Simulation summary

Formula, Space group, Case, Theory, Remark, Result, experiment
monoclinic BeSe₂, No. 12, -, DFT-HSE06, -, density of states N(E) averaged over approximately E_F ± 0.2 eV 0.110 states/eV per atom, -
tetragonal YZrZn₂, No. 123, -, vdW-DF, -, density of states N(E) averaged over approximately E_F ± 0.4 eV 0.820 states/eV per atom, -
monoclinic ordered In₀.₇₅Ga₀.₂₅As₀.₇₅Sb₀.₂₅, No. 6, [001] axis strained uniaxially by +0.75%, DFT-r2SCAN, -, atomic volume 28.8 Å^3/atom, -
monoclinic CsLiSnS₂, No. 12, -, DFT-PBEsol, -, m_e* 0.47 m0, -
In2Se5S, P1, +1% uniaxial strain along [001], HSE06+D3(BJ), -, theoretical energy band gap 1.38 eV, -
Hf3V2CN4, P3m1, on the lattice of Nb3V2CN4, optB86b-vdW, doubtful, highest spin magnetic moment among all atomic sites 0.152 Bohr magnetons, -
CuPt-type GaAs₀.₅Sb₀.₅, -, "(0001) biaxial strain, ε = -1.5%", DFT-PBEsol, -, density of states N(E) averaged over approximately E_F ± 0.2 eV 0.025 states/eV per atom; strain energy E_s 4.834 meV atom⁻¹; direction-averaged in-plane stress σ_ip (positive for tension) -2.078 GPa, -
CsNaSeF6, P312, -, DFT-PBEsol, without LO-TO splitting, top zone-centre optical mode 518 cm^-1, -
CoGeN2, P63/mmc, -, DFT-PBEsol, -, formation enthalpy 0.30 eV per atom, -
tetragonal CaMg₂NSb, No. 123, -, mTASK, -, theoretical energy band gap 1.25 eV, -
cubic MgCaAuAg, No. 216, -, DFT (LDA), -, density of states N(E) averaged over approximately E_F ± 0.2 eV 0.462 states/eV per atom; average v_F 8.084 10⁵ m/s, -
rhombohedral Be₂Zn₃SSe₄, No. 160, P = 2 GPa, r2SCAN0, -, theoretical energy band gap 4.20 eV, -
trigonal GeS, No. 156, -, r2SCAN+rVV10, doubtful: it relaxed to a cell whose proportions differ from the given one's by over 8%, lowest ω_opt(Γ) (< 0 if imaginary) 246.1 cm^-1, -
orthorhombic TaGa, No. 63, -, DFT-PBEsol, without LO-TO splitting, top zone-centre optical mode 302 cm^-1, -
wolframite-type NiMoO₄, No. 13, [100] axis strained uniaxially by +2.4%, DFT-HSE06, not the ground state, theoretical energy band gap 3.17 eV, "unstrained NiMoO4 (P2/c): band gap = 1.7 eV (polycrystal, 295 K, optical reflectance edge)"
orthorhombic Y₂AuGe, No. 38, -, DFT-r2SCAN, -, formation enthalpy -1.01 eV per atom, -
monoclinic CaAu₂Sn₂, No. 11, -, DFT-PBEsol, without LO-TO splitting, top zone-centre optical mode 174 cm^-1, -
tetragonal Mn₄Al₃Ge, No. 123, -, DFT-PBEsol, -, theoretical energy band gap 0.00 eV, -
Au2InSn2Sb, P-4m2, -, SOGGA, -, atomic volume 24.3 Å^3/atom, -
Ta2WSi2, P4/mbm, -, PET-OMAD-S (machine-learned potential), -, formation enthalpy -0.51 eV per atom, -
RuIr2Si2, P-3m1, -, r2SCAN+rVV10, -, density of states N(E) averaged over approximately E_F ± 0.2 eV 0.514 states/eV per atom, -
rhombohedral Sc₃C, No. 167, -, DFT-r2SCAN, -, calculated density 3.182 g/cm^3; mean distance to the closest neighbouring atom 2.305 Å; unit-cell parameter a 5.712 Å; unit-cell edge length c 16.27 Å; average C-site bond length (6 nearest neighbors) 2.305 Å, -
monoclinic Li₂MgGeSe₂S₂, No. 5, -, DFT-PBEsol, -, directionally averaged hole effective mass (harmonic mean) 0.669 m0; G_H 14.44 GPa; VRH-averaged elastic modulus E 38.37 GPa; Γ-point frequency of the computational cell's topmost phonon branch 398.9 cm^-1; mixing enthalpy with respect to I4̄ Li₂MgGeS₄ and I4̄ Li₂MgGeSe₄ 3.921 meV atom⁻¹; Poisson's ratio (Voigt–Reuss–Hill average) 0.329, -
rhombohedral ordered Ge₀.₇₅Si₀.₂₅, No. 160, -, DFT-PBEsol, without LO-TO splitting, top zone-centre optical mode 391 cm^-1, -
orthorhombic TaMoCN, No. 25, -, PET-OMat-S (machine-learned potential), -, lowest ω_opt(Γ) (< 0 if imaginary) 199.6 cm^-1, -
orthorhombic ordered AlGeSe₁.₅S₀.₅, No. 42, -, DFT (LDA), -, formation enthalpy -0.54 eV per atom, -
monoclinic La₃H₂FCl₆, No. 8, -, rVV10, doubtful, directionally averaged hole effective mass (harmonic mean) 6.912 m0, -
monoclinic ordered In₀.₅Ga₀.₅As, No. 8, -, DFT-r2SCAN, -, atomic volume 25.5 Å^3/atom, -
tetragonal AgCuCdGeSe₄, No. 82, -, DFT-PBEsol, doubtful, "direction-averaged lattice contribution to the thermal conductivity at 300 K 1.662 W/(m·K); basal-plane (⊥ c) lattice thermal conductivity at T = 300 K 1.767 W/(m·K); κ_L,c(300 K) 1.452 W/(m·K); average lattice thermal conductivity of the isotopically pure crystal at 300 K 1.670 W/(m·K)", -
monoclinic K₄H₄TeSSe₂, No. 8, -, PET-OMat-S+D3(BJ) (machine-learned potential), -, formation enthalpy -0.72 eV per atom, -
monoclinic AgIn₂S₃I, No. 8, -, WC, doubtful: it includes the strain energy of another functional's geometry, formation enthalpy -0.48 eV per atom, -
tetragonal YAg₂, No. 139, -, optB88-vdW, -, density of states N(E) averaged over approximately E_F ± 0.2 eV 0.432 states/eV per atom; average v_F 5.668 10⁵ m/s, -